Simulation summary

At the r²SCAN level, orthorhombic niobium vanadium silicide Nb2VSi6 (space group C222, no. 21) shows a cell volume per atom of 14 Å^3/atom.
At the LAK level, antiperovskite GaCr3N (space group Pm-3m, no. 221) shows a cell volume per atom of 11 Å^3/atom.
At the MACE-MPA-0 (machine-learned potential) level, trigonal Pb5Ge2Si5 (space group P3m1, no. 156) (under 8 GPa pressure) shows a cell volume per atom of 24 Å^3/atom.
At the PET-MAD-S 1.6 (machine-learned potential) level, Ge3Si3N8 (space group C2) shows a cell volume per atom of 10 Å^3/atom.
According to MACE-MPA-0 (machine-learned potential), PdNi3In2 (space group P-6m2) has a cell volume per atom of 17 Å^3/atom.
According to GGA-PBE, hexagonal intermetallic Ni8In3Bi (space group P-6m2, no. 187) has a cell volume per atom of 15 Å^3/atom.
At the r²SCAN level, trigonal potassium silver bromide KAgBr2 (space group P-3m1, no. 164) shows a cell volume per atom of 29 Å^3/atom.
At the GGA-PBEsol level, NiZnGa2 (space group P-3m1) shows a cell volume per atom of 16 Å^3/atom.
According to PBE+D3(BJ), hexagonal Ga3AlB4N4P4 (space group P-6m2, no. 187) ((0001)-plane biaxial strain: +3%) has a cell volume per atom of 16 Å^3/atom.
In the lab, In2Ge2O7 (C2/m) shows a volume of 12.54 Å³/atom (diffraction). According to revPBE+D3(BJ), thortveitite-type In2Ge2O7 (space group C2/m) has a cell volume per atom of 13 Å^3/atom.
At the vdW-DF level, orthorhombic AlB5P6 (space group Amm2, no. 38) (remark: doubtful: it relaxed to a cell whose proportions differ from the given one's by over 8%) shows a cell volume per atom of 19 Å^3/atom.
According to LDA, cubic barium tantalum oxide BaTaO3 (space group Pm-3m, no. 221) ((111)-plane biaxial strain: -1%) has a cell volume per atom of 13 Å^3/atom.
According to revPBE, trigonal indium gold antimonide InAuSb2 (space group P3m1, no. 156) has a cell volume per atom of 34 Å^3/atom.
According to GGA-PBE, Cu5Co3 (space group P-6m2) has a cell volume per atom of 13 Å^3/atom.
Experimentally, Cs2TiF6 (P-3m1) has a volume of 18.59 Å³/atom (295 K, diffraction). According to LDA+U, trigonal cesium hexafluorotitanate(IV) (space group P-3m1, no. 164) has a cell volume per atom of 16 Å^3/atom.
At the MACE-MPA-0 (machine-learned potential) level, tetragonal calcium zirconium titanium oxide Ca2ZrTiO6 (space group P4mm, no. 99) (remark: doubtful: it relaxed to a cell whose proportions differ from the given one's by over 8%) shows a cell volume per atom of 14 Å^3/atom.